Formula & Space group & Case & Theory & Lowest direct QP gap from one-shot GW starting from r2SCAN [eV] & Energy difference between the lowest direct and fundamental quasiparticle gaps (G₀W₀, r²SCAN starting point) [eV] & measured \\
\hline
NaMg5O5F & P4/mmm & - & G0W0@r2SCAN & 7.87 & 0.00 & - \\
cadmium thiogallate (CdGa2S4) & - & - & G0W0@r2SCAN & 3.78 & 0.00 & smallest direct gap = 3.25 eV (thiogallate, 300 K, forbidden transition, optical) \\
RbAlO2 & Fd-3m & - & G0W0@r2SCAN & 6.58 & 0.00 & - \\
K2PtF6 & P-3m1 & - & G0W0@r2SCAN & 7.05 & 0.02 & - \\
zinc blende BP & - & - & G0W0@r2SCAN & 4.52 & 2.38 & BP (F-43m): smallest direct gap = 4.25 eV (film, photo- and electroreflectance) \\
ZrSnBr6 & R-3 & start: r²SCAN & G0W0@r2SCAN & 3.19 & 0.20 & - \\
Ca2YO2(PO4) & Cmc21 & - & G0W0@r2SCAN & 6.51 & 0.04 & - \\
2H-SiC & P63mc & start: r²SCAN & G0W0@r2SCAN & 5.40 & 1.89 & SiC (3C, F-43m): smallest direct gap = 6.0 eV (298 K) \\
Li2SiO3 & Cmc21 & - & G0W0@r2SCAN & 9.29 & 0.36 & - \\
Sr2(CN2)Cl2 & C2/m & - & G0W0@r2SCAN & 7.01 & 0.44 & - \\
Tl3AsS3 & R3m & start: r²SCAN & G0W0@r2SCAN & 1.82 & 0.00 & - \\
MgSiF6 & R-3 & - & G0W0@r2SCAN & 13.69 & 0.00 & - \\
BaCuScTe3 & Cmcm & start: r²SCAN & G0W0@r2SCAN & 1.32 & 0.28 & - \\
K2ZnF4 & I4/mmm & - & G0W0@r2SCAN & 10.49 & 1.72 & - \\
Al2BAs2O8(AsO4) & C2 & - & G0W0@r2SCAN & 7.84 & 0.08 & - \\
Sc2(HPO3)3 & P63/m & - & G0W0@r2SCAN & 8.69 & 0.03 & - \\